With DFT (r2SCAN), we obtain for LiSeAsO in Cm an atomic volume of 18.9 Å³ per atom.

With DFT (PBEsol), we obtain for Co₂Cu₂Ni in P1̄ an atomic volume of 10.8 Å³ per atom.

With SOGGA, we obtain for Ge₂Sb₂Se₅ in Cm (+1.5% strain applied along the [100] axis) an atomic volume of 24.8 Å³ per atom.

With PET-OMat-S (machine-learned potential), we obtain for Hf₄MnFe₃ in P4/mmm (pressurized to 2 GPa) an atomic volume of 15.3 Å³ per atom.

Calculations on W₃Se₄STe in Cm (pressurized to 1 GPa) with rev-vdW-DF2 yield an atomic volume of 20.6 Å³ per atom.

With DFT (LDA), we obtain for NbTe₃ in Cmcm an atomic volume of 25.1 Å³ per atom.

With DFT (r2SCAN), we obtain for B₅PAs₃Sb in R3m ((101̄0)-plane biaxial strain: +3%) an atomic volume of 14.9 Å³ per atom.

With DFT (r2SCAN), we obtain for WMoIr₂Ru₄ in Amm2 an atomic volume of 14.1 Å³ per atom.

Calculations on MgNb₂O₅ in Cmcm with DFT (r2SCAN) yield an atomic volume of 12.4 Å³ per atom.

With DFT (PBEsol), we obtain for KTlCl4 in I41/a (+3% biaxial strain in the (100) plane) an atomic volume of 31.0 Å³ per atom. In experiments on unstrained KTlCl4 (I41/a), the volume is 30.33 Å³/atom (diffraction).

With r2SCAN+D3(BJ)-ATM, we obtain for Na₂O in Fd3̄m an atomic volume of 40.5 Å³ per atom. Experiment gives Na2O (Fm-3m) a volume of 14.25 Å³/atom (diffraction).

Calculations on 4H-SiC with DFT (r2SCAN) yield an atomic volume of 10.3 Å³ per atom. When SiC (R3m) is measured, the volume is 10.33 Å³/atom (diffraction).

Calculations on PtZnPb₂O₆ in R3 (R3 ordering, 74% unlike pairs) with MACE-MPA-0 (machine-learned potential) yield an atomic volume of 15.7 Å³ per atom.

With DFT (PBEsol), we obtain for Nb2TiTa2C5 in R3m an atomic volume of 10.8 Å³ per atom.

With rVV10, we obtain for C7H10O5 in P1 (at 4 GPa) an atomic volume of 7.1 Å³ per atom. Experiment gives C7H10O5 (P1) at ambient pressure a volume of 8.71 Å³/atom (100 K, diffraction).

Calculations on Mn₂GeSn in P4/mmm with DFT (PBEsol) (remark: not the ground state) yield an atomic volume of 14.2 Å³ per atom.

Calculations on RhC₆N₆H₃ in P3̄1m with PET-OMat-S (machine-learned potential) yield an atomic volume of 14.0 Å³ per atom.

With PET-OMAD-S (machine-learned potential), we obtain for FeSi-type RuSi in P2₁3 (+0.8% strain applied along the [110] axis) an atomic volume of 12.9 Å³ per atom.

With MACE-MPA-0 (machine-learned potential), we obtain for HfTa2VC3 in R3m (+2% biaxial strain in the (0001) plane) an atomic volume of 12.4 Å³ per atom.

With rVV10, we obtain for C₁₁H₇N in P2₁ (pressurized to 1.5 GPa) (remark: doubtful: the cell isn't fully relaxed) an atomic volume of 9.0 Å³ per atom. Experiment gives C11H7N (P21) at ambient pressure a volume of 10.20 Å³/atom (100 K, diffraction).

Calculations on HgS in I4̄m2 with HSE03 yield an atomic volume of 26.1 Å³ per atom. Experimentally, HgS (F-43m) has a volume of 25.05 Å³/atom (diffraction).

With r2SCAN+rVV10, we obtain for WReTe₄ in Pmmn an atomic volume of 26.2 Å³ per atom.

With r2SCAN+D3(BJ)-ATM, we obtain for Ti₂W₃O₁₂ in Pbcn an atomic volume of 17.1 Å³ per atom.

With MACE-MPA-0 (machine-learned potential), we obtain for Rh₂Co in C2/m (-0.75% strain applied along the [010] axis) an atomic volume of 13.2 Å³ per atom.